Computed values

crystal & symmetry & case & method & volume [Å³ per atom] & experiment \\
\hline
NbWO5 & I4mm & - & MACE-MPA-0 (machine-learned potential) & 19 & - \\
ordered Mg0.25Zn0.75O & #7 & - & rigid-ion Morse (force field) & 12 & - \\
Ba3Ti4Cr2O15 & C2 & - & PBE+U & 13 & - \\
ordered Cd0.4Hg0.2Zn0.4S & #8 & +1% [010] uniaxial strain & Stillinger-Weber (force field) & 23 & - \\
ordered In0.25Ga0.75Se & #156 & - & PBE+D3(BJ) & 26 & - \\
ordered Ga0.4Al0.6P0.6As0.4 & #160 & +1.5% [0001] uniaxial strain & MACE-MPA-0 (machine-learned potential) & 22 & - \\
HfZr2SiO8 & Pmm2 & - & DFT-PBEsol & 11 & - \\
TiFeO3 & R3c & - & DFT-PBEsol & 10 & TiFeO3 (R-3): volume 10.53 Å³/atom (diffraction) \\
Li2ZnOSe & P4/mmm & +1.2% uniaxial strain along [100] & MACE-MPA-0 (machine-learned potential) & 13 & - \\
zinc-blende SiC & - & under biaxial strain of +1.5% in the (110) plane & DFT-PBE & 11 & unstrained SiC (F-43m): volume 10.35 Å³/atom (diffraction) \\
GeSnO4 & Pmn21 & - & DFT (LDA) & 11 & - \\
ordered Cd0.5Hg0.5O & #123 & +2.25% [100] uniaxial strain & SevenNet-l3i5 (machine-learned potential) & 14 & unstrained Cd0.5Hg0.5O (C2/m): volume 15.04 Å³/atom (diffraction) \\
Li5Cl4Br & I4/mmm & at 16 GPa & PBE+D3(BJ) & 13 & - \\
rock-salt TiC & Fm-3m & - & DFT-PBEsol & 10 & volume 10.13 Å³/atom (diffraction) \\
yttrium scandium gallium nitride (YSc2GaN4) & #139 & - & r2SCAN+D3(BJ) & 12 & - \\
hafnium titanium niobium nitride (Hf2Ti2NbN5) & #8 & - & DFT-PBEsol & 10 & - \\